Compound & Space group & Case & expt. & Functional & Remark & Result \\
\hline
iron selenide FeSe & No. 62 & - & FeSe (P4/nmm): volume 19.65 Å³/atom (293 K, diffraction) & DFT-r2SCAN & - & V/N 17 Å^3/atom \\
manganese nickel nitride Mn$_3$NiN & No. 140 & - & - & DFT-r2SCAN & - & theoretical density 6.75 g/cm^3; energy above the convex hull of competing phases 48 meV atom⁻¹; crystal binding energy relative to isolated atoms 4.19 eV/atom; D(E$_F$) 0.57 per eV per atom \\
Ba$_4$As$_2$Te & No. 227 & - & - & DFT-r2SCAN & - & V/N 49 Å^3/atom \\
silver copper sulfide Ag$_3$CuS$_2$ & No. 12 & - & Ag3CuS2 (I41/amd): optical gap 1.05 eV (at room temperature, by diffuse reflectance, on a powder); Ag3CuS2 (jalpaite, I41/amd): density 6.78 g/cm³ (X-ray density) & r²SCANh & - & calculated smallest direct gap 1.90 eV; theoretical density 6.22 g/cm^3; energy above the convex hull of competing phases -1 meV atom⁻¹ \\
RhPSe & No. 198 & - & - & r²SCANh & - & calculated band gap 1.9 eV \\
NbVW$_2$ intermetallic & No. 71 & - & - & DFT-r2SCAN & - & theoretical density 13.53 g/cm^3; energy above the convex hull of competing phases 36 meV atom⁻¹; crystal binding energy relative to isolated atoms 6.80 eV/atom; D(E$_F$) 0.79 per eV per atom \\
LuNi intermetallic & No. 62 & - & - & DFT-r2SCAN & - & theoretical density 10.53 g/cm^3; energy above the convex hull of competing phases -50 meV atom⁻¹; crystal binding energy relative to isolated atoms 4.94 eV/atom; D(E$_F$) 0.58 per eV per atom \\
GeAs$_4$Te$_7$ & No. 2 & - & - & DFT-HSE06 & - & calculated band gap 0.0 eV \\
Mn2Ni4GaGe & R-3m & - & - & DFT-r2SCAN & - & magnetization M 1.1 Bohr magnetons per atom \\
thallium bismuth fluoride Tl$_2$BiF$_5$ & No. 11 & - & - & a fit to the RPA's screening (on r²SCAN's bands) & - & screening parameter 1.25 Å⁻¹ \\
BiV2O6 & C2/m & double counting: following, kelvin: 600 & - & PBEsol+DMFT at 600 K, paramagnetic & - & DMFT spectral gap in the paramagnetic state 0.0 eV; ratio of the DMFT effective mass to the band mass 1.8; Sommerfeld coefficient γ per formula unit from DMFT 22.6 mJ/(mol K²); largest long-lived local moment along one axis in paramagnetic DMFT 0.4 μB; largest equal-time local moment along one axis in DMFT 1.50 μB \\
Ba$_3$Ac$_2$Sb$_2$Se$_3$ & No. 160 & compare: mixture & - & DFT (LDA) & - & calculated LDA band gap 0.07 eV \\
magnesium iron nickel boride Mg$_2$FeNi$_5$B$_2$ & No. 127 & - & - & DFT-r2SCAN & - & magnetization M 0.4 Bohr magnetons per atom \\
Ba2AsBr & R-3m & start: r²SCAN & - & G0W0@r²SCAN & - & minimum direct band gap E$_g$ (G0W0 on r2SCAN) 2.27 eV; minimum direct gap minus fundamental gap from G0W0 on top of r2SCAN 0.00 eV \\
sodium lutetium fluoride Na$_3$LuF$_6$ & No. 148 & - & - & DFT-r2SCAN & - & calculated smallest direct gap 6.22 eV \\
PmCl$_2$F & No. 15 & - & - & DFT-r2SCAN & - & V/N 22 Å^3/atom \\
CoSbTe & No. 198 & - & - & DFT-r2SCAN & - & G 79 GPa; Young's modulus 188 GPa \\
europium magnesium hydride EuMg$_2$H$_6$ & No. 123 & - & - & DFT-r2SCAN & the magnetic order is undecided & magnetization M 0.8 Bohr magnetons per atom \\
rock-salt SnTe & No. 225 & - & volume 31.55 Å³/atom (diffraction) & DFT-PBE & - & V/N 33 Å^3/atom \\
Ti$_2$AsSe$_2$ & No. 166 & - & - & r²SCAN+rVV10 & - & magnetization M 0.0 Bohr magnetons per atom \\
SrCa3S4 & R-3m & - & - & HSEsol & - & magnetization M 0.0 Bohr magnetons per atom \\
PbCl2-type SnCl$_2$ & - & - & - & r²SCAN+rVV10 & - & magnetization M 0.0 Bohr magnetons per atom \\
lithium strontium gallium nitride LiSrGaN$_2$ & No. 156 & - & - & DFT-HSE06 & - & calculated band gap 1.6 eV \\
pyrite-type PtP2 & Pa-3 & - & - & DD-r²SCANH with spin-orbit coupling & - & calculated band gap 1.8 eV \\